According to GGA-PBE, Ta₂V₃CN₄ (space group P3m1) ((10-10) biaxial strain, ε = +1.2%) has a volume per atom of 10 Å3/atom.

According to PET-OMat-S (machine-learned potential), rock salt LiI has a volume per atom of 27 Å3/atom. When it is measured, the volume is 27.00 Å³/atom (diffraction).

At the GGA-PBE level, BaPbHf2O6 (space group Pmm2) (+1.6% uniaxial strain along [001]) (remark: doubtful) shows a directionally averaged hole effective mass (harmonic mean) of 1.808 m_0.

At the vdW-DF level, MnFeCo3Ni3 (space group P-4m2) (at 12 GPa) shows a total magnetic moment per atom of 1.3 μB/atom.

According to GGA-PBEsol, Ga₆P₄SbAs (space group Pm) has a shortest Sb–neighbor distance in the first coordination shell of 2.544 Å and a d_max from Sb to its first coordination shell of 2.592 Å.

According to PBE+D3(BJ), Bi₃SbTe₆ (space group R3m) ((0001) biaxial strain, ε = -1%) has a unit cell dimension a of 4.315 Å, a lattice constant c of 60.97 Å, a crystal density of 7.674 g/cc, an average distance from each atom to its closest neighbor of 3.075 Å, a shortest Te–neighbor distance in the first coordination shell of 3.009 Å and a d_max from Te to its first coordination shell of 3.231 Å.

At the LDA level, RuMo (space group P-6m2) shows a calculated VBM–CBM gap of 0.0 eV. In experiments on Mo0.5Ru0.5 (alloy), the band gap is 0 eV (a metal, no gap).

According to optB88-vdW, VWS₂Se₂ (space group P-6m2) (cell parameters taken from TaWS₂Se₂) has a total magnetic moment per atom of 0.1 μB/atom.

At the PBE+D3 level, PbHgTe2 (space group R3m) shows an enthalpy of formation of -0.1 eV atom⁻¹.

According to GGA-PBE, NaPdIn (space group F-43m) (at 1.5 GPa) has a volume per atom of 23 Å3/atom.

At the MACE-MPA-0 (machine-learned potential) level, CuZn₅O₆ (space group P31m) shows a volume per atom of 12 Å3/atom.

At the PBE+D3(BJ) level, TaMoS₂Se₂ (space group P3m1) shows a unit cell dimension a of 3.290 Å, a lattice constant c of 24.66 Å, a crystal density of 7.169 g/cc and an average distance from each atom to its closest neighbor of 2.476 Å.

At the PET-MAD-S 1.6 (machine-learned potential) level, ScH₂F (space group P4/mmm) (cell parameters taken from InH₂F) (remark: without LO-TO splitting) shows a highest-frequency Γ mode without LO–TO splitting of 1649 cm-1.

According to GGA-PBEsol, CaMgAsI (space group Pmm2) has a CBM effective mass of 0.20 m_0.

At the PET-OMat-S (machine-learned potential) level, Fe3CoPd8 (space group P2/m) shows an enthalpy of formation of -0.1 eV atom⁻¹.

At the HSE06+D3(BJ) level, Sb₂SSeTe (space group R3m) (remark: doubtful: the step to a band edge, which was taken from another method's bands, may not hold here) shows a calculated VBM–CBM gap of 0.3 eV.

At the r²SCAN level, SiIn (space group Fm-3m) shows a D(EF) of 0.472 states/eV per atom and an avg. Fermi velocity vF of 12.79 10⁵ m/s.

According to SCAN, TiWCo₄ (space group F-43m) has a total magnetic moment per atom of 1.1 μB/atom.

At the PET-OMat-S (machine-learned potential) level, RbKHo₂S₄ (space group C2/m) shows a G_VRH of 27.50 GPa and a Young's modulus (Voigt–Reuss–Hill average) of 68.15 GPa.

According to PBEsol+D3(BJ), CuBiSCl₂ (space group Cmcm) has a calculated VBM–CBM gap of 0.4 eV. Experimentally, it has a band gap of 1.44 eV (polycrystal, optical transmission).

At the non-SCC DFTB (tight binding) level, lonsdaleite (C) (space group P6₃/mmc) ((0001) biaxial strain, ε = +1.6%) shows a CBM effective mass of 0.50 m_0. Measurements on unstrained C (diamond, Fd-3m) find an electron mass of 0.386 m_e (single crystal, conductivity, time-resolved cyclotron resonance).

At the r²SCAN level, W2MoS9 (space group Cmmm) (at 2 GPa) shows a volume per atom of 27 Å3/atom.

At the GFN1-xTB (tight binding) level, omega-phase Ti shows a bulk modulus B of 143 GPa. In experiments on Ti (P6/mmm), the bulk modulus is 111 GPa (polycrystal, resonant ultrasound).

According to GGA-PBE, bcc In has a crystal density of 6.940 g/cc, an average distance from each atom to its closest neighbor of 3.292 Å, a unit cell dimension a of 3.802 Å and an average distance from the In site to its 8 nearest neighbors of 3.292 Å. Experimentally, In (face-centred tetragonal, I4/mmm) has a density of 7.3 g/cm³ (293.2 K).

According to MS2, Rb2Zn3GeAs4 (space group C222) (+1% biaxial strain in the (001) plane) (remark: doubtful) has a DOS near EF (about ±0.2 eV) of 0.096 states/eV per atom.

According to LDA, rutile TiO₂ (space group P4₂/mnm) has a volume per atom of 10 Å3/atom. Measurements on TiO2 (P42/mnm) find a volume of 10.40 Å³/atom (diffraction).

At the PET-OMat-S (machine-learned potential) level, sinoite (Si₂N₂O) shows a volume per atom of 12 Å3/atom. Measurements on Si2N2O (Cmc21) find a volume of 11.76 Å³/atom (diffraction).

According to GGA-PBE, HfSnSi₂O₈ (space group I-4m2) has an enthalpy of formation of -2.6 eV atom⁻¹.

At the PET-OMat-S (machine-learned potential) level, Mg₄Bi₂Se (space group P4/mmm) shows an elastic stiffness coefficient c11 of 63.93 GPa, an elastic stiffness coefficient c12 of 7.68 GPa, an elastic stiffness coefficient c13 of 9.97 GPa, an elastic stiffness coefficient c33 of 83.65 GPa and an elastic stiffness coefficient c44 of 17.56 GPa.

At the r²SCAN level, a sheet of WMoS₃Se (-0.8% in-plane uniaxial strain perpendicular to the shortest lattice vector) (remark: doubtful) shows an ionization energy of 6.1 eV.

According to GGA-PBEsol, PtPd₂NiSi₄ (space group Pm) ((010) biaxial strain, ε = -2%) has a calculated VBM–CBM gap of 0.0 eV.

According to RPBE, rhombohedral LaMnO₃ (remark: doubtful: it includes the strain energy of another functional's geometry) has an enthalpy of formation of -2.6 eV atom⁻¹. In the lab, LaMnO3 (Pnma) shows a formation enthalpy of -2.954 eV/atom (298.15 K, experimental standard enthalpy).